Co<sub>4</sub>InNi (space group P-6m2, No. 187); DFT (PBEsol); bulk modulus: 179 GPa
keatite (silica), +1.2% shear strain between [001] and [110]; non-SCC DFTB (tight binding); energy relative to the unstrained cell: 0.128 meV/atom; shear stress: 0.212 GPa
Y<sub>5</sub>AgSe<sub>8</sub> (space group I-4, No. 82); DFT (PBEsol); volume: 22.5 Å³ per atom
silicon phosphide (space group R-3m, No. 166); HSE06+D3(BJ); calculated band gap: 1.05 eV [measured: SiP (Cmc21): band gap = 1.71 eV]